At the PET-OMat-S (machine-learned potential) level, rhombohedral Zr3Mo2N5 (R-3m) shows a lowest optical phonon at the zone centre (negative if imaginary) of 103.7 cm⁻¹.
According to r2SCAN, tetragonal SrZn2Ge2 (I4/mmm) has an energy of formation of -0.42 eV/atom.
According to PBEsol, trigonal Nb2C (P-3m1) (constrained to the Sc2C lattice) has a mean distance to the nearest neighbour of 2.243 Å and a mean distance from the Nb site to its 3 nearest neighbours of 2.243 Å.
Experimentally, unstrained CaS (Fm-3m) has a highest zone-centre phonon of 229 cm⁻¹ (single crystal, infrared reflection). According to PBE, B1 CaS (under biaxial strain of +2.4% in the (111) plane) (remark: without LO-TO splitting) has a top optical phonon of 200 cm-1.
According to PBE, γ-MoC (P-6m2) has a volume of 10.4 Å³/atom.
According to MACE-MPA-0 (machine-learned potential), ScTaO4 (P-4m2) has a volume of 10.8 Å³/atom.
According to revPBE, Ti2SiGe (C2/m) (+2% biaxial strain in the (001) plane) has a density of states within about 0.2 eV of the Fermi level of 0.604 states/eV per atom.
According to PBEsol, monoclinic GeSi2 (C2/c) (remark: doubtful) has a mean electron mass of 0.29 m_e.